Computed values

GW (G₀W₀@r²SCAN) gives NbS3-I in P-1 (start: r²SCAN) a theoretical band gap of 1.10 eV. Experiment gives NbS3 (P-1) a band gap of 1.0 eV (photoconduction edge).
r²SCAN+rVV10, against HSE06's band edges gives hydrogen at an interstitial site (H_i) in Hg4BeSe5 in I-4 a formation energy of interstitial H⁺ at the valence-band top of 0.62 eV.
DFT (PBEsol) predicts that CrTi2O6 in P-31m has a shear modulus of 135 GPa and a Young's modulus of 339 GPa.
vdW-DF3-opt2 predicts that a SbTe(0001) slab in P-3m1 has a work function of 4.81 eV.
DFT (r2SCAN) gives the (111) surface of TiNbB2 in Amm2 a surface energy of 3.04 J/m².
DFT (r2SCAN) predicts that Zr4ON4 in C2/m has a density of 6.09 g/cm³, a cohesive energy of 7.00 eV/atom and a states at Fermi level of 0.284 per eV per atom.
DFT (r2SCAN) gives Ti5In3 in P4/mmm a volume of 18.9 Å³ per atom.
DFT (PBEsol) predicts that AgSbTe2 in R-3m has a shear modulus of 22 GPa and a Young's modulus of 58 GPa.